[r²SCAN with HSE06 band edges] Sr2CaO3 in P-3m1, no. 164, vacancy on the O sublattice, Wyckoff position 2d (1/3, 2/3, 0.85) (remark: further charges may be stable): transition level ε(2+/+) measured from the VBM = 2.26 eV, transition level ε(2+/+) measured down from the CBM = 2.61 eV, transition level ε(+/0) measured from the VBM = 3.95 eV, transition level ε(+/0) measured down from the CBM = 0.92 eV
[DFT-HSE06] diamond cubic elemental silicon, complex of a substitutional Zn atom and C at an interstitial site (remark: Zn_Si–C_i(+1) can rearrange into a lower defect; Zn_Si–C_i(+1) has rearranged away from the named sites; the host may rearrange around Zn_Si–C_i(+1); Zn_Si–C_i can rearrange into a lower defect): binding energy Eb for Fermi energy at the valence band edge (positive = bound) = 1.76 eV
[DFT-r2SCAN] MgAl2O4 in Cmcm, (001) surface, ending in half a plane of O over Al, from the bulk band edges: electron affinity (EA) = 1.40 eV
[DFT-HSE06] β-SnSe in Cmcm, (111) surface, ending in SnSe over SnSe, from the bulk band edges: ionization potential = 4.63 eV; vs experiment: SnSe (orthorhombic (GeS-type, Pnma)): ionisation energy 4.92 eV ((100) face, XPS secondary cut-off)
[DFT-HSE06] GaxFe1−xP (x = 0.625) in F-43m, no. 216, configurationally random alloy: calculated band gap Eg = 0.92 eV
[DFT-HSE06] cubic yttrium sesquioxide in Ia-3, no. 206, complex of a N substitutional on O and a vacancy on the Y sublattice: transition level ε(0/3-) measured from the VBM = 3.25 eV, transition level ε(0/3-) measured down from the CBM = 2.41 eV
[r²SCAN+rVV10 with HSE06 band edges] ordered Mg0.2Cd0.8Te in I-4m2, no. 119, In substitutional on Cd, 4e site at (0, 0, 0.2), most favorable growth conditions for the defect (remark: further charges may be stable): defect formation energy of the +1 charge state for EF at the valence band edge = -0.90 eV, defect formation energy of the -1 charge state for EF at the valence band edge = 2.75 eV
[DFT-r2SCAN] TiPd3Al in Cmcm, (010) surface, ending in 2 Pd over TiAl: WF = 4.70 eV